Computed values

With PET-OMat-S (machine-learned potential), we obtain for tetragonal Zr4AlSn intermetallic (I422, tetragonal) (remark: without LO-TO splitting) a highest zone-center phonon frequency of 323 cm⁻¹.
Calculations on orthorhombic cesium gold lead telluride CsAuPbTe2 (Cmme, orthorhombic) with DFT-PBEsol yield a theoretical smallest direct gap of 0.757 eV.
Calculations on cubic Nb6RhAu intermetallic (Pm-3, cubic) with DFT-HSE06 yield a density of states within about 0.2 eV of the Fermi level of 0.765 states/eV per atom, a shear modulus (Hill average) of 89.47 GPa, a Young's modulus (Hill average) of 235.4 GPa, an elastic constant C11 of 393.1 GPa, an elastic constant C12 of 122.4 GPa and an elastic constant C44 of 67.40 GPa.
With DFT-HSE06, we obtain for monoclinic ordered Cd0.5Zn0.5Se0.75Te0.25 (Pm, monoclinic) a lowest optical phonon at the zone centre (negative if imaginary) of 37.82 cm⁻¹.
Calculations on tetragonal beryllium mercury selenide BeHg4Se5 (I-4, tetragonal) (-1% (001) biaxial strain) with PBE0 yield a theoretical smallest direct gap of 1.154 eV.
Calculations on monoclinic ordered PbZnSe0.5S0.5Te (Pm, monoclinic) (at the lattice parameters of Pb2Sn2SeSTe2) with PET-MAD-S 1.6 (machine-learned potential) (remark: doubtful: a control may not isolate what it is meant to, or may not be quite as described) yield a lowest optical phonon at the zone centre (negative if imaginary) of 31.67 cm⁻¹.
Calculations on monoclinic cesium thallium selenide CsTlSe (C2/m, monoclinic) with DFT-PBEsol yield a hole mass (harmonic mean over directions) of 1.742 m_e, a shear modulus (Hill average) of 3.67 GPa, a Young's modulus (Hill average) of 10.21 GPa, a Poisson's ratio (Hill average) of 0.393 and a longitudinal speed of sound in a polycrystal of 1.895 km/s.
With r2SCAN+D4, we obtain for triclinic ZnInGaSe3Te (P1, triclinic) a hole mass (harmonic mean over directions) of 0.328 m_e.
Calculations on orthorhombic praseodymium nickel boride PrNiB2 (Amm2, orthorhombic) with DFT-PBEsol (remark: not the ground state) yield a density of states within about 0.2 eV of the Fermi level of 2.189 states/eV per atom, a mean Fermi velocity of 0.642 10⁵ m/s, a spin polarisation near the Fermi level of 63.94 % and a largest spin moment on one atom of 1.666 μB.
Calculations on rhombohedral ordered In0.2Al0.8P0.8As0.2 (R3m, rhombohedral) (+1% uniaxial deformation along [1-100]) with DFT-r2SCAN yield a volume of 22.1 Å³ per atom.
With DFT-PBEsol, we obtain for monoclinic Ba3Pd3Zn3AlSi2 (Cm, monoclinic) a volume of 23.2 Å³ per atom.
Calculations on SnSiO4 (P2221) with HSE12 yield a volume of 18.4 Å³ per atom.
With SevenNet-l3i5 (machine-learned potential), we obtain for tetragonal Ni5SiAs (P4/mmm, tetragonal) a formation energy of -0.37 eV per atom.
Calculations on cinnabar (HgS) (P3221) (-1.5% biaxial strain in the (10-10) plane) with r2SCAN+D3(BJ) (remark: doubtful: two programs disagree under rev-vdW-DF2) yield a theoretical smallest direct gap of 1.668 eV. Experimentally, unstrained HgS (α (cinnabar, hexagonal), P3121) has a band gap of 2.0 eV.
Calculations on rhombohedral lutetium oxide Lu2O3 (R-3, rhombohedral) with DFT-HSE06 yield a theoretical band gap of 5.55 eV. As measured, Lu2O3 (Ia-3) has a band gap of 5.79 eV (optical spectra).
With PBEsol+D3(BJ), we obtain for MgZnSn2As4 (Pc) a formation energy of -0.12 eV per atom.